Simulation summary

Crystal; Space group; Functional; Formation energy [eV per atom]; lab value
La2MgMoO6; P-1; r2SCAN+U; -3.18; -
orthorhombic sodium zinc germanide Na2ZnGe; Cmcm, #63; r²SCAN; -0.20; -
trigonal potassium lithium actinium antimonide KLi2AcSb2; P-3m1, #164; r2SCAN+rVV10; -0.98; -
MnPd14Te; Amm2; r²SCAN; -0.12; -
monoclinic intermetallic Ca8RhBi2; C2/m, #12; r²SCAN; -0.52; -
tetragonal intermetallic Ti2Co2Pt; P4/mbm, #127; r²SCAN; -0.49; -
orthorhombic Sc4GaSbO; Cmcm, #63; r²SCAN; -1.45; -
B2 RhGa; -; r²SCAN; -0.73; formation enthalpy -146 kJ/mol (give or take 0.024, by direct synthesis calorimetry)
monoclinic potassium actinium platinum oxide KAcPtO3; C2/m, #12; r²SCAN; -2.12; -
Nb3SI7; P21/c; r2SCAN+rVV10; -0.76; -
tetragonal intermetallic Ho5Ir3; P4/ncc, #130; r²SCAN; -0.93; -
rhombohedral intermetallic Mg16MoAl12; R3m, #160; r²SCAN; 0.01; -
rhombohedral rubidium potassium mercury fluoride Rb3K3HgF8; R-3m, #166; r²SCAN; -2.66; -
triclinic bismuth nickel niobium oxide BiNiNbO5; P-1, #2; r2SCAN+U; -2.04; -
Cs2MgInSb2; Ibam; r2SCAN+rVV10; -0.59; -
orthorhombic intermetallic Ba6Ag2Zn; Immm, #71; r²SCAN; -0.14; -
monoclinic barium strontium rhenium nitride Ba2SrRe2N6; C2/m, #12; r²SCAN; -0.85; -
tetragonal intermetallic TiNbMn2; P4/mmm, #123; r²SCAN; -0.05; -
monoclinic calcium actinium rhodium oxide CaAc2RhO6; P21/c, #14; r²SCAN; -2.81; -
orthorhombic magnesium copper silicide MgCuSi; Imm2, #44; r²SCAN; -0.13; -
Ba3Ca3Ag4; Amm2; r²SCAN; -0.22; -
Rh2PdSb; I4/mmm; r²SCAN; -0.28; -
orthorhombic iridium copper boride Ir4CuB3; Pmmm, #47; r²SCAN; -0.22; -
MgPdSn; Pnma; r²SCAN; -0.46; -